First-principles data

formula	space group	case	method	remark	result	experiment
C49 TiSi2	-	Mo substituting for Si (12-fold site), 25% Mo doping	DFT-r2SCAN	-	lattice constant a 3.869 Å; lattice constant b 13.01 Å; lattice constant c 3.502 Å; mean distance from the doped site to its 12 nearest neighbours 2.732 Å; change in volume per atom 3.526 %	-
tetragonal AgTi2	I4/mmm	(101) facet, 5.6 Å thick layer	DFT-PBEsol	-	surface energy 2.01 J/m²	-
monoclinic Ba4SbS2	P2_1/m	neutral Sb antisite on the S site, 28-atom supercell, referenced to the pure elements	DFT-HSE06	doubtful: it includes the strain energy of another functional's geometry	formation energy 1.65 eV	-
D023 Al3Zr	I4/mmm	(100) facet, 6.0 Å thick layer	DFT-PBEsol	-	surface energy 1.88 J/m²	-
tetragonal BiGaSn2In4	P-4m2	-	DFT-PBEsol	-	reflectance at 589 nm 86.06 %; refractive index at 589 nm 1.654; extinction coefficient at 589 nm 6.357; refractive index at 193 nm 0.206; extinction coefficient at 193 nm 1.928	-
rhombohedral CoFeMn2	R3m	(11-20) facet, 3.6 Å thick layer	DFT-PBEsol	doubtful: the cells may be in different spin or electronic states, so their differences needn't come from the stated change	magnetic moment 1.75 μB per atom	-
β-FeSi2	-	Mn substituting for Fe (site 1 of 2), 1/8 substitution	DFT-PBEsol	-	lattice constant a 9.786 Å; lattice constant b 7.724 Å; lattice constant c 7.766 Å; mean distance from the doped site to its 8 nearest neighbours 2.359 Å; change in volume per atom 0.504 %	-
rhombohedral Pt3CoSe8	R-3m	atomically thin sheet, 1 layer thick	rVV10	-	density of states within about 0.2 eV of the Fermi level 0.895 states/eV per atom	-
orthorhombic YLi	Cmmm	-	DFT-HSE06	-	computed band gap 0.00 eV	-
triclinic ordered Ta1.5Nb0.5S5	P1	-	PET-OMAD-S (machine-learned potential)	-	volume 20.4 Å³ per atom	-
tetragonal In6NiCuPd4	I4/mmm	-	DFT-HSE06	-	formation energy -0.51 eV per atom	-
hexagonal PtY2Si3	P6/mmm	Ti substituting for Y (next to 12 Si), 1/8 substitution	DFT (LDA)	-	density of states within about 0.4 eV of the Fermi level 0.361 states/eV per atom	-
CsK2Sb	Fm-3m	(110) surface, 9.1 Å film	DFT-PBEsol	-	ionization energy 2.65 eV	CsK2Sb (Fm-3m): ionisation energy = 1.93 eV (film, photoemission spectral response)
cubic K2SCl6	Fm-3m	neutral Cl-site vacancy, 36-atom supercell, referenced to the pure elements	MS-PBEl	doubtful: it includes the strain energy of another functional's geometry	formation energy 0.59 eV	-
Y2TaPt4Ge3	C222	Au substituting for Pt (site 3 of 3), 1 in 12	SOGGA	doubtful: it includes the strain energy of another functional's geometry	substitution energy 1.30 eV	-
tetragonal Al8GaIn3Y4	I4/mmm	-	DFT-HSE06	-	density of states within about 0.4 eV of the Fermi level 0.310 states/eV per atom; energy of mixing from YGaAl2 and YInAl2 in the P4/mmm structure 3.407 meV/atom	-